We ran r2SCAN+rVV10 on SnSTe (P6_3mc) (-1% [1-100] uniaxial strain) and found that its density of states within about 0.2 eV of the Fermi energy is 0.209 states/eV per atom.

We ran BEEF-vdW on NiO (P3m1) and found that its density of states within about 0.2 eV of the Fermi energy is 0.800 states/eV per atom, its spin polarisation in the vicinity of the Fermi level is -79.66 % and its largest atomic spin magnetic moment is 1.541 μB. Experiment gives NiO (rhombohedrally distorted rocksalt, antiferromagnetic, Fm-3m) an ordered moment of 1.9 μB (for Ni, 7.7 K, neutron powder diffraction).

We ran HSE06 on MgScZnNi (F-43m) (remark: without LO-TO splitting) and found that its top zone-centre optical mode is 273 1/cm.

We ran PBEsol on Cu3Cd (Pm-3m) and found that its electron-phonon resistivity at 300 K is 3.4 μΩ·cm.

We ran PBEsol on In6AlP5As2 (R3m) and found that its mh* (harmonic average over directions) is 0.130 m_0, its Hill shear modulus is 32.11 GPa, its Hill-averaged Young's modulus is 82.83 GPa, its single-crystal elastic constant C11 is 115.3 GPa and its single-crystal elastic constant C12 is 44.31 GPa.

When PbSrS2O8 (P-3m1) (at the lattice parameters of SrCaS2O8) is calculated with RS-DDH, the calculated electronic band gap is 7.27 eV.

We ran LAK on TaIr (P4/mmm) (+0.5% uniaxial strain along [100]) and found that its V/N is 16.3 Å³ per atom. Experimentally, unstrained TaIr (Pmma) has a volume of 15.47 Å³/atom (diffraction).

When V3WC4 (P-6m2) is calculated with BEEF-vdW, the heat of formation is -0.10 eV per atom.

We ran PBEsol on TiMgNa2Se4 (I-4) (at a pressure of 1 GPa) (remark: doubtful: it relaxed to a cell whose proportions differ from the given one's by over 8%) and found that its calculated electronic band gap is 1.75 eV.

We ran HSE06 on ThCs2I6 (P-3m1) and found that its calculated electronic band gap is 3.98 eV.

When ZrVMo (Imma) is calculated with r²SCAN, the calculated electronic band gap is 0.00 eV.

We ran r²SCAN on Zn2Ru2Nb3Hf (I4mm) and found that its V/N is 16.3 Å³ per atom.